{"compound": "V2Pd8Al", "space_group": "C2/m", "method": "DFT (r2SCAN)", "volume [Å³/atom]": 14.6}
{"compound": "HgCr₂Se₃S", "space_group": "Imm2, orthorhombic", "method": "DFT (r2SCAN)", "volume [Å³/atom]": 21.8}
{"compound": "CuScOTe", "space_group": "P4/nmm", "method": "DFT (r2SCAN)", "volume [Å³/atom]": 16.8}
{"compound": "Pd₂Au₆Sn", "space_group": "P4₂/mnm, tetragonal", "method": "DFT (r2SCAN)", "volume [Å³/atom]": 17.4}
{"compound": "Ti₃In₂Ga", "space_group": "Cmmm, orthorhombic", "method": "DFT (r2SCAN)", "volume [Å³/atom]": 17.9}
{"compound": "CaPd₇Au₄", "space_group": "P1̄, triclinic", "method": "DFT (r2SCAN)", "volume [Å³/atom]": 16.4}
{"compound": "Ba₂HfIrO₆", "space_group": "R3̄m, rhombohedral", "method": "DFT (r2SCAN)", "volume [Å³/atom]": 14.5}
{"compound": "Sr₂Ni₃IrSn₄", "space_group": "P4̄m2, tetragonal", "method": "DFT (r2SCAN)", "volume [Å³/atom]": 21.0}
{"compound": "Cs₄LaCe₃Se₈", "space_group": "R3̄m, rhombohedral", "method": "r2SCAN+rVV10", "volume [Å³/atom]": 35.1}
{"compound": "Mg₃ZrNi₈", "space_group": "P3m1, trigonal", "method": "DFT (r2SCAN)", "volume [Å³/atom]": 13.0}
{"compound": "La₂Rh₅GaB₂", "space_group": "P4/mbm, tetragonal", "method": "DFT (r2SCAN)", "volume [Å³/atom]": 15.2}
{"compound": "MgAu₅Zn₂", "space_group": "Fmm2, orthorhombic", "method": "DFT (r2SCAN)", "volume [Å³/atom]": 16.6}
{"compound": "C₁₀H₅Cl₂NO₂", "space_group": "P1̄, triclinic", "expt.": "volume 11.82 Å³/atom (173 K, diffraction)", "method": "r2SCAN+rVV10", "volume [Å³/atom]": 11.0}
{"compound": "Ba₂Ca₂Rh", "space_group": "C2/m, monoclinic", "method": "r2SCAN+rVV10", "volume [Å³/atom]": 42.2}
{"compound": "La₄Mg₅Co₂", "space_group": "P2/m, monoclinic", "method": "DFT (r2SCAN)", "volume [Å³/atom]": 27.0}
{"compound": "LaMgAuSi₂", "space_group": "I4̄m2, tetragonal", "method": "DFT (r2SCAN)", "volume [Å³/atom]": 20.0}